## WGe2 [Fddd]
optB88-vdW results
cell volume per atom: 16 Å³ per atom

## Ba$_{4}$Zn$_{3}$Al [Pmm2, #25]
PET-OMAD-S (machine-learned potential) results
cell volume per atom: 34 Å³ per atom

## CBr$_{2}$Se$_{4}$ [Pna2$_{1}$, #33], at p = 0.5 GPa
r2SCAN+D3(BJ) results
cell volume per atom: 26 Å³ per atom
expt.: CBr2Se4 (Pna21) at ambient pressure: volume = 26.82 Å³/atom (diffraction)

## Ti$_{2}$HfVN$_{4}$ [R3m, #160], +1.5% (0001) biaxial strain
PBEsol results
cell volume per atom: 10 Å³ per atom

## CoIrPt$_{4}$Al$_{8}$ [C2/m, #12]
r2SCAN results
cell volume per atom: 15 Å³ per atom

## LuCuO2 [R-3m]
LDA results
cell volume per atom: 14 Å³ per atom

## Y$_{3}$TaO$_{7}$ [Cmcm, #63], -1% (010) biaxial strain
PBEsol results
cell volume per atom: 13 Å³ per atom
expt.: unstrained Y3TaO7 (C2221): volume = 13.17 Å³/atom (diffraction)

## TaCo$_{2}$ [I4$_{1}$/amd, #141]
PBEsol results
cell volume per atom: 12 Å³ per atom
expt.: TaCo2 (Fd-3m): volume = 12.59 Å³/atom (diffraction)

## Rb$_{3}$FeH$_{6}$ [Fm$\bar{3}$m, #225]
BLYP results
cell volume per atom: 17 Å³ per atom

## RhPd$_{3}$ [Pmmm, #47]
r2SCAN results
remark: doubtful
cell volume per atom: 15 Å³ per atom

## TaNi$_{4}$Al$_{5}$ [P4/mmm, #123], +1.5% (001) biaxial strain
MACE-MPA-0 (machine-learned potential) results
cell volume per atom: 13 Å³ per atom

## WMnFeGa [P-42m]
AM05 results
cell volume per atom: 12 Å³ per atom

## Ti2ZrC [P63/mmc]
r2SCAN results
cell volume per atom: 16 Å³ per atom

## Au$_{4}$InSn$_{2}$Sb [Pmm2, #25]
HSE06 results
cell volume per atom: 22 Å³ per atom

## Pb$_{3}$Hg$_{2}$S$_{4}$Te [Imm2, #44]
r2SCAN results
cell volume per atom: 34 Å³ per atom

## SnPtS3Te [P3m1], -1.6% uniaxial strain along [11-20]
r2SCAN+rVV10 results
cell volume per atom: 23 Å³ per atom

## Al$_{5}$GaPN$_{2}$Sb$_{3}$ [Cm, #8]
PBEsol results
cell volume per atom: 20 Å³ per atom

## Hf2CS MAX phase [P63/mmc], -1% biaxial strain in the (0001) plane
PET-OMAD-S (machine-learned potential) results
cell volume per atom: 14 Å³ per atom

## Pt$_{5}$Ni$_{2}$ [I4/mmm, #139]
MEAM (force field) results
cell volume per atom: 14 Å³ per atom

## Sr$_{2}$CaIrS$_{6}$ [P2$_{1}$/c, #14]
r2SCAN results
cell volume per atom: 23 Å³ per atom

## KZnSbBr2Cl4 [C2]
r2SCAN results
cell volume per atom: 31 Å³ per atom

## La2Fe2SiGe3 [Pm]
PET-OMat-S (machine-learned potential) results
cell volume per atom: 19 Å³ per atom

## Ba$_{2}$SrCu$_{3}$As$_{3}$ [R32, #155], +1% uniaxial deformation along [11$\bar{2}$0]
PBEsol results
cell volume per atom: 23 Å³ per atom

## Mn2Pt10AsP [I4/mmm], spins ferromagnetic
r2SCAN results
cell volume per atom: 15 Å³ per atom